Q: What does r2SCAN meta-GGA give for Zn4Al in Cmmm, #65 (same cell size and shape as Au4Al)?
A: The average nearest-neighbor distance ⟨dNN⟩ is 2.678 Å and the mean bond length between the Zn site and its 11 nearest neighbours is 2.878 Å.

Task: estimate the r2SCAN meta-GGA result for Ti3AuN in Pm-3m (remark: without LO-TO splitting).
Answer: highest optical phonon frequency at Γ 641 cm^-1

Q: What does optB88-vdW give for YZrSb2 in R-3m, #166?
A: The atomic volume is 28 Å³ per atom.

Task: estimate the r2SCAN meta-GGA result for Al2WO6 in P-31m, #162 (external pressure of 7.5 GPa) (remark: without LO-TO splitting).
Answer: highest optical phonon frequency at Γ 909 cm^-1

Q: What does r²SCAN+rVV10+SOC give for CdAu2F8 in C2/m, #12 (remark: doubtful)?
A: The CBM effective mass is 1.49 m_0.

Q: What does r2SCAN meta-GGA give for Al2NP in P-4m2, #115?
A: The atomic volume is 15 Å³ per atom.

Task: estimate the r2SCAN meta-GGA result for CaAl2Se4 in Cccm.
Answer: a-axis lattice constant 6.226 Å, cell length b 10.69 Å, c-axis lattice parameter 10.69 Å, mass per unit volume 3.826 g/cm^3, average nearest-neighbor distance ⟨dNN⟩ 2.498 Å and average distance between Se and its 2 nearest neighbours 2.400 Å
When it is measured, a = 6.33 Å (crystal structure determination, on the paper's own axes).

Task: estimate the r2SCAN meta-GGA result for Sr2Au4ZnAgAl4 in C2/m, #12.
Answer: mass per unit volume 8.211 g/cm^3, average nearest-neighbor distance ⟨dNN⟩ 2.729 Å, a-axis lattice constant 16.80 Å, cell length b 4.395 Å, c-axis lattice parameter 7.648 Å and β (conventional cell) 116.9 °